ThAu2 (P6/mmm, hexagonal) | LDA | formation energy from the elements -0.75 eV per atom
Mo2V2S7Te (P3m1, trigonal), (0001) in-plane biaxial strain of -2% | PBE+D3(BJ) | atomic volume 17.0 A^3/atom
GeSiCSn (Pmm2, orthorhombic), under 3 GPa | PET-OMAD-S (machine-learned potential) | atomic volume 17.5 A^3/atom
lanthanum hexaboride (Pm-3m, cubic), (111) in-plane biaxial strain of -3% | PBEsol+D3(BJ) | electronic density of states near the Fermi level (within about 0.2 eV) 0.135 states/eV per atom
beta-quartz germanium dioxide, under 3 GPa | PET-OMat-S (machine-learned potential) | atomic volume 16.2 A^3/atom; vs experiment: GeO2 (P42/mnm) at ambient pressure: volume = 9.22 Å³/atom (diffraction)
ordered Zr0.5Ti0.5C (P4/mmm, tetragonal) | PET-MAD-S 1.6 (machine-learned potential) | formation energy from the elements -0.95 eV per atom
LaHg2 (P6/mmm, hexagonal), (0001) in-plane biaxial strain of -3% | r²SCAN | strain perpendicular to the (0001) plane 4.843 %
Ga3Al2As4Bi (R3m, rhombohedral) | GFN1-xTB (tight binding) | atomic volume 25.6 A^3/atom
K5AuO2I2 (Pbam, orthorhombic), under 1 GPa | WC (remark: doubtful: the result may have an error that comes from the set-up or the analysis) | hole conductivity effective mass (directional harmonic mean) 5.942 m0
ordered Ge0.4Si0.6 (R3m, rhombohedral) | PBEsol | atomic volume 21.3 A^3/atom
HfO2 (P42/nmc) | PBEsol | lowest zone-centre optic mode frequency (negative when imaginary) 101.4 cm-1
ordered Mg0.2Zn0.8O (R-3m, rhombohedral), applied [0001]–[11-20] shear of +3.38% | SevenNet-l3i5 (machine-learned potential) | E_strain 1.945 meV atom⁻¹ | shearing stress 1.832 GPa
ordered CdS0.75Se0.25 (Pmm2, orthorhombic), (001) in-plane biaxial strain of +1.6% | PBEsol | E_strain 1.736 meV atom⁻¹ | half-trace of the in-plane stress tensor (compression negative) 0.726 GPa
LiNiO2 (P4/mmm), on the lattice of LiTiO2 | PBEsol (remark: doubtful) | maximum site-projected spin moment 0.268 μ_B
SiGe (P63/mmc) | PET-OMAD-S (machine-learned potential) | bulk modulus 81 GPa
KLaO2 (R-3m), +1.2% biaxial strain in the (10-10) plane | PBE | atomic volume 19.4 A^3/atom; vs experiment: unstrained KLaO2 (R-3m): volume = 18.49 Å³/atom (diffraction)
ordered Mg0.4Zn0.6Se (R3m, rhombohedral) | MACE-MPA-0 (machine-learned potential) | Voigt–Reuss–Hill shear modulus 21.51 GPa | Young's modulus E in the Hill approximation 56.68 GPa | stiffness matrix element C11 83.39 GPa | stiffness matrix element C12 40.72 GPa | stiffness matrix element C13 30.45 GPa | stiffness matrix element C33 96.74 GPa
ordered Hf0.5Ti0.5N (C2/m, monoclinic), (001) in-plane biaxial strain of +0.8% | r²SCAN | longest Ti–neighbour distance in the first coordination sphere 2.276 angstrom | strain perpendicular to the (001) plane -0.509 %
Ni3Fe (Pmmn, orthorhombic), (001) in-plane biaxial strain of +1% | PET-OMat-S (machine-learned potential) | E_strain 2.255 meV atom⁻¹ | half-trace of the in-plane stress tensor (compression negative) 3.251 GPa
ordered AlP0.75As0.25 (P-4m2, tetragonal), (001) in-plane biaxial strain of +1.5% | PBE | length of lattice vector a 3.993 angstrom | c-axis lattice parameter 10.95 angstrom | crystal density 2.624 g cm⁻³ | average nearest-neighbour interatomic distance 2.413 angstrom | smallest first-neighbour distance of arsenic 2.466 angstrom | longest As–neighbour distance in the first coordination sphere 2.466 angstrom
RbInH4 (I-4m2, tetragonal) | HSE06@PBE | computed electronic band gap 4.40 eV
BaSr2Nb3O9 (P4/mmm, tetragonal) | PBE (remark: doubtful) | electronic density of states near the Fermi level (within about 0.4 eV) 0.243 states/eV per atom
InSbPAs (Pmm2) | HSE03 | computed electronic band gap 0.00 eV
Cd5ZnSSe5 (Cm) | r²SCAN | atomic volume 27.2 A^3/atom
CoNiCu (I4mm), -1% biaxial strain in the (100) plane | PET-OMat-S (machine-learned potential) | atomic volume 11.0 A^3/atom
Pb2HfTiO6 (Amm2) | r²SCAN (remark: doubtful: it includes the strain energy of another functional's geometry) | formation energy from the elements -2.73 eV per atom
TiNb2MoC2 (Cm) | PBEsol | smallest first-neighbour distance of titanium 2.134 angstrom | longest Ti–neighbour distance in the first coordination sphere 2.147 angstrom
rock-salt aluminum nitride, (110) in-plane biaxial strain of -4.5% | MEAM (force field) | lowest zone-centre optic mode frequency (negative when imaginary) 446.8 cm-1
AlBNAs (Pmm2) | PBEsol | electronic density of states near the Fermi level (within about 0.2 eV) 0.204 states/eV per atom | mean Fermi speed 8.211 10⁵ m/s
In6AlGaS8 (Amm2), -2.4% biaxial strain in the (010) plane | r²SCAN | length of lattice vector a 10.96 angstrom | lattice constant b 12.06 angstrom | c-axis lattice parameter 6.138 angstrom | crystal density 4.267 g cm⁻³ | average nearest-neighbour interatomic distance 2.474 angstrom | smallest first-neighbour distance of gallium 2.285 angstrom
WMoSe4, sheet, +4.5% biaxial strain in its plane | LDA (remark: doubtful) | E_strain 53.09 meV atom⁻¹
ZnSnO3 (C2/m), +3% uniaxial strain along [001] | PBE+D3 | computed electronic band gap 0.56 eV; vs experiment: ZnSnO3 (phase not stated): band gap = 3.5 eV (1e+20 carriers per cm³)